With GGA-PBE, we obtain for HfO₂ (Pca2₁) ([010] axis strained uniaxially by -1.6%) an elastic strain energy of 3.041 meV/atom and a σ (uniaxial, tension positive) of -5.094 GPa.
Calculations on MgCdZnTe₃ (P3m1) with GGA-PBEsol yield a calculated Eg of 0.00 eV.
With r²SCAN, we obtain for ZrTi3O8 (P2) (-1.6% uniaxial strain along [001]) (remark: doubtful) a me* of 4.15 m_e.
With GGA-PBEsol, we obtain for body-centered cubic Ta (pressurized to 1.5 GPa) a cell volume per atom of 17.6 Å³/atom. When Ta (Im-3m) at ambient pressure is measured, the volume is 18.01 Å³/atom (diffraction).
Calculations on Sc₂Ru₃Cu₃C₂ (P4̄m2) with r²SCAN yield a cell volume per atom of 12.9 Å³/atom.
With Stillinger-Weber (force field), we obtain for Cd₂STe (P3m1) ((0001) in-plane biaxial strain of +1%) a cell volume per atom of 29.5 Å³/atom.
With r2SCAN+D3(BJ), we obtain for InGa₃S₄ (P3m1) (remark: doubtful) a me* of 0.20 m_e.
With GGA-PBE, we obtain for NbW₃O₈ (P2/m) a cell volume per atom of 11.5 Å³/atom.
Calculations on Cu₂InAlSe₄ (P3̄m1) (uniaxial ε_[112̄0] = +2.25%, ε⊥ = 0) with LDA yield an elastic strain energy of 2.494 meV/atom and a σ (uniaxial, tension positive) of 1.563 GPa.
With MACE-MPA-0 (machine-learned potential), we obtain for Ta₆NbC₇ (Immm) ((001) in-plane biaxial strain of -0.5%) a cell volume per atom of 11.1 Å³/atom.
With GGA-PBEsol, we obtain for Fe6CuSn4 (R-3m) (at 5 GPa) an a of 5.229 angstrom, a c of 20.09 angstrom, a crystal density of 9.146 g/cm³, a mean nearest-neighbor separation of 2.490 angstrom, a distance from iron to the closest atom in its first coordination shell of 2.446 angstrom and a distance from Fe to its farthest first-shell neighbor of 2.783 angstrom.
With GGA-PBEsol, we obtain for CuPt-ordered InGaSb2 (R3m) (remark: without LO-TO splitting) a highest-frequency Γ mode without LO–TO splitting of 207 cm^-1.
With GGA-PBEsol, we obtain for TaNb2AsO10 (P-4) (remark: doubtful) a mh* (harmonic average over directions) of 2.362 m_e.
With GFN1-xTB (tight binding), we obtain for Sn2Ge5Si5 (P3m1) an isotropic shear modulus μ (Hill approximation) of 29.79 GPa, a VRH Young's modulus of 78.27 GPa, an elastic stiffness c11 of 110.5 GPa, an elastic stiffness c12 of 52.45 GPa, an elastic stiffness c13 of 43.34 GPa and an elastic stiffness c33 of 131.6 GPa.
Calculations on InAl2P3 (Pmm2) (+1% uniaxial strain along [010]) with MACE-MPA-0 (machine-learned potential) yield an elastic strain energy of 0.780 meV/atom and a σ (uniaxial, tension positive) of 1.114 GPa.
Calculations on WReS₂Se₂ (P6̄m2) (pressurized to 2 GPa) with optB88-vdW yield a cell volume per atom of 19.2 Å³/atom.
With r2SCAN+rVV10, we obtain for Mo₂V₂S₇Se (Pm) (remark: doubtful: it includes the strain energy of another functional's geometry) an E_form of -1.03 eV per atom.
Calculations on ScAlN₂ (P4̄m2) with PET-OMat-S (machine-learned potential) yield a cell volume per atom of 12.6 Å³/atom.
Calculations on NbW₃Si₈ (Cmmm) ([010] axis strained uniaxially by -1%) with MACE-MPA-0 (machine-learned potential) yield an elastic strain energy of 2.477 meV/atom and a σ (uniaxial, tension positive) of -5.797 GPa.
With EAM (force field), we obtain for Co2Pt3Ni (C2/m) (-1.5% biaxial strain in the (001) plane, other dimensions held) an elastic strain energy of 8.987 meV/atom and a mean biaxial stress (tension positive) of -7.654 GPa.
With LDA, we obtain for TlP (Pm-3m) a cell volume per atom of 21.4 Å³/atom.
Calculations on a 2D form of PtS₂ with optB88-vdW yield an ionization energy of 6.51 eV.
Calculations on TaGe (F4̄3m) with GGA-PBEsol yield a cell volume per atom of 24.1 Å³/atom.
With revPBE, we obtain for beta-V2N (P-31m) (-1% uniaxial strain along [11-20]) an average DOS within approximately ±0.2 eV of the Fermi level of 0.534 states/eV per atom.
Calculations on cubic PbZrO₃ (Pm3̄m) (relaxed from Pm-3m) with GGA-PBEsol yield a calculated Eg^dir of 2.320 eV.
With LDA, we obtain for Li₃BiSe₃ (R3c) a me* of 0.62 m_e.
Calculations on zinc-blende HgSe (F4̄3m) with vdW-DF-cx (remark: without LO-TO splitting) yield a highest-frequency Γ mode without LO–TO splitting of 120 cm^-1. Measurements on HgSe (F-43m) find a highest zone-centre phonon of 133 cm⁻¹ (90 K, Raman scattering).
Calculations on Hf₃ZrS₈ (P3̄m1) (in the Hf₃TiS₈ lattice) with rev-vdW-DF2 yield a me* of 0.61 m_e.
With optB88-vdW, we obtain for CoFe (R3̄m) an E_form of 0.07 eV per atom.
Calculations on YSc4InN6 (Cm) (-4.5% uniaxial strain along [010], other dimensions held) with LDA yield a mh* (harmonic average over directions) of 0.367 m_e.
Calculations on MoNbN2 (P-6m2) with MACE-MPA-0 (machine-learned potential) yield an elastic stiffness c44 of 77.48 GPa, a Poisson's ratio (Voigt–Reuss–Hill average) of 0.351, a polycrystalline longitudinal sound velocity of 7.470 km/s, a polycrystalline shear wave velocity of 3.577 km/s and an elastic Debye temperature θD of 546.3 K.
Calculations on LuLaIr₆B₄ (P6/mmm) ([0001] axis strained uniaxially by +3%) with SCAN yield an average DOS within approximately ±0.4 eV of the Fermi level of 0.351 states/eV per atom.